First-principles data

AuAg(11$\bar{2}$0) surface in P$\bar{6}$m2, 10.2 Å film by PBEsol => vacuum work function 4.42 eV
TiTaSi$_4$(110) surface in F222, 4.1 Å film by PBEsol => vacuum work function 4.18 eV
Ru$_2$Al$_3$(001) surface in I4/mmm, 14.3 Å film by LDA => vacuum work function 3.48 eV
WC-type molybdenum phosphide(11$\bar{2}$0) surface, 8.1 Å film by PBEsol => vacuum work function 4.61 eV
Pt2Mo-type VNi2 in Immm, (001) surface, 3.8 Å film by PBE => vacuum work function 4.96 eV
Ti$_2$CSn MAX phase(11$\bar{2}$0) surface in P6$_3$/mmc, 4.8 Å film by r²SCAN => vacuum work function 3.49 eV
WMoGe$_2$, (10$\bar{1}$0) surface slab, about 8 Å thick, with P for the outermost Ge by PBEsol => vacuum work function 4.74 eV
cubic titanium carbide(001) surface, 6.4 Å film by PBE => vacuum work function 4.45 eV; vs experimental value: work function = 3.8 eV ((001) face, experiment quoted from Oshima et al.)
ε-AuSn$_2$(100) surface, 6.9 Å film by PBEsol => vacuum work function 4.17 eV
γ-platinum dibismuthide(10$\bar{1}$0) surface, 17.3 Å film by PBE => vacuum work function 4.14 eV
AgCu$_2$AuSn$_2$(100) surface in I4mm, 4.1 Å film by PBEsol => vacuum work function 4.32 eV
Ag$_3$Sn(100) surface in Pmmn, 9.6 Å film by PBEsol => vacuum work function 4.52 eV
orthorhombic platinum silicide(001) surface in Pnma, 12.0 Å film by r²SCAN => vacuum work function 4.83 eV; vs experimental value: PtSi (Pnma): work function = 4.97 eV
SnGeTe$_3$Se, nanosheet by LDA => vacuum work function 5.39 eV
O1-cobalt dioxide, nanosheet, 3 layers by r2SCAN+rVV10 => vacuum work function 8.09 eV
Li$_2$CuO$_2$ (lithium cuprate) in Immm, (010) facet, 7.4 Å film by PBE => vacuum work function 3.04 eV
RuAl2N3 in Pmmn, (010) surface, 6.2 Å film by PBEsol => vacuum work function 4.00 eV
WMo$_3$(110) surface in Cmme, 6.5 Å film by PBE => vacuum work function 4.19 eV
HfSTe in P3m1, nanosheet, 3 layers by LDA (remark: doubtful) => vacuum work function 5.17 eV
rocksalt yttrium bismuthide(110) surface in Fm$\bar{3}$m, 8.8 Å film by vdW-DF-cx => vacuum work function 3.62 eV
PbSn$_4$(100) surface in I$\bar{4}$m2, 7.0 Å film by r2SCAN+SOC => vacuum work function 4.21 eV
VWCN in R3m, (11-20) surface, 4.5 Å film by PBEsol => vacuum work function 4.66 eV
Sc2In in P63/mmc, (10-10) surface, 4.3 Å film by LDA => vacuum work function 3.72 eV
CoNiAl$_2$(010) surface in Pmc2$_1$, 4.9 Å film by r²SCAN => vacuum work function 3.74 eV
CsCl-type RuSi in Pm-3m, (110) surface, 12.5 Å film by SCAN => vacuum work function 4.97 eV
C54 TiGe2 in Fddd, (010) surface, 8.5 Å film by r²SCAN => vacuum work function 4.50 eV
FeNiGe$_2$(010) surface in Pmn2$_1$, 16.4 Å film by PBEsol (remark: doubtful) => vacuum work function 4.85 eV
Ni$_2$Cu$_5$(100) surface in C2/m, 8.2 Å film by r²SCAN => vacuum work function 4.60 eV
In$_2$AsBi in P4mm, nanosheet, 2 layers by r²SCAN (remark: doubtful) => vacuum work function 4.17 eV
SnCuO$_2$ in P4mm, nanosheet, 4 layers by PBEsol+D3(BJ) (remark: doubtful) => vacuum work function 5.18 eV
1T-chromium ditelluride in P$\bar{3}$m1, nanosheet, 2 layers by LDA => vacuum work function 5.30 eV
NbP (niobium phosphide) in I4$_1$md, (110) facet, 12.9 Å film by PBEsol => vacuum work function 3.98 eV